Simulation summary

B1WC predicts that InS (R-3m) (under biaxial strain of -3% in the (0001) plane, other dimensions fixed) has a calculated bandgap energy of 2.08 eV. Experiment gives unstrained InS (Pnnm) a band gap of 1.9 eV (single crystal, 300 K, optical measurements).
HSE06 predicts that Sr2GeO4 (Fddd) has a ΔH_f of -2.57 eV atom⁻¹.
HSE06 gives PtGeSi (Imm2) a ΔH_f of -0.04 eV atom⁻¹.
HSE06 gives La2Au (P-3m1) a minimum optical phonon frequency ω_min at the Γ point (imaginary modes negative) of 48.59 cm-1.
GAM predicts that BaLa (P-6m2) (remark: doubtful) has a mean magnitude of the group velocity on the Fermi surface of 1.191 10⁵ m/s.
r2SCAN predicts that α-WO3 (P4/nmm) has a calculated bandgap energy of 0.94 eV. As measured, WO3 (phase not stated) has a band gap of 2.8 eV (indirect, approximate).
r2SCAN predicts that BaSeWO6 (P3) has an atomic volume of 15.9 Å³/atom.
TM gives BeCd3Se2Te2 (C2) a ΔH_f of -0.44 eV atom⁻¹.
AM05 predicts that MgGaAl (Imma) has an atomic volume of 18.4 Å³/atom.
r2SCAN gives HgMoO4 (C2/c) (-1.2% biaxial strain in the (100) plane) (remark: doubtful: two programs disagree under PBEsol) a cell length a of 11.36 Å. As measured, HgMoO4 (C2/c) has a = 11.282, b = 6.055, c = 5.154 Å (structure determination, on the paper's own axes).
r2SCAN predicts that Ca6S5Se (C2/m) (uniaxial strain ε = -3% along [100]) has a cell length a of 6.816 Å, a b-axis length of 12.25 Å, a unit cell dimension c of 7.074 Å, a theoretical density of 2.858 g/cm3, an average nearest-neighbor distance of 2.821 Å and a shortest Ca–X distance (X in the first shell) of 2.785 Å.
optB88-vdW predicts that HfTiAl2 (P4/mmm) has an elastic modulus C13 of 78.40 GPa, an elastic modulus C33 of 168.6 GPa, an elastic modulus C44 of 97.83 GPa, a ν (Hill average) of 0.258, a v_L (polycrystal) of 5.400 km s⁻¹ and a polycrystalline shear wave velocity of 3.085 km s⁻¹.
optB88-vdW gives Sc2C (Fd-3m) a calculated bandgap energy of 0.00 eV.
SevenNet-0 (machine-learned potential) predicts that In3Al2P4Sb (Imm2) (uniaxial strain ε = -0.8% along [100]) has an atomic volume of 25.7 Å³/atom.
PET-OMAD-S (machine-learned potential) predicts that RbScO2 (P6_3/mmc) (uniaxial strain ε = -1% along [1-100]) has an atomic volume of 14.3 Å³/atom. When unstrained RbScO2 (P63/mmc) is measured, the volume is 14.63 Å³/atom (diffraction).
PBEsol gives LiInCu4 (F-43m) a minimum optical phonon frequency ω_min at the Γ point (imaginary modes negative) of 86.55 cm-1.
HISS+SOC predicts that Ba2AuBi (Fm-3m) (remark: without LO-TO splitting) has a highest Γ-point phonon frequency of 85 cm-1.
r2SCAN gives La3Sc2P4As (Immm) an electronic DOS in a window of about ±0.4 eV centered on the Fermi energy of 0.119 states/eV per atom, a maximum zone-centre phonon frequency ω_max of the modelled cell of 318.4 cm-1 and an alloy formation enthalpy from the Immm parent compounds La5P4As and Sc5P4As of 127.1 meV atom⁻¹.
HISS gives Cu4SnBi (F-43m) a calculated bandgap energy of 0.00 eV.
PBEsol predicts that RhGa2 (I4/mcm) has a bulk elastic modulus of 121 GPa.
PBEsol gives CaLaZn (Cm) (remark: doubtful: it relaxed to a cell whose proportions differ from the given one's by over 8%) an electronic DOS in a window of about ±0.4 eV centered on the Fermi energy of 0.971 states/eV per atom.
r2SCAN predicts that Hf2TaN2 (R-3m) has a calculated bandgap energy of 0.00 eV.
SG4 gives LaTiC (Pmmn) an electronic DOS in a window of about ±0.2 eV centered on the Fermi energy of 1.018 states/eV per atom.
vdW-DF3-opt2 gives Zn4OTe3 (P-43m) (remark: doubtful) an electronic DOS in a window of about ±0.2 eV centered on the Fermi energy of 0.288 states/eV per atom.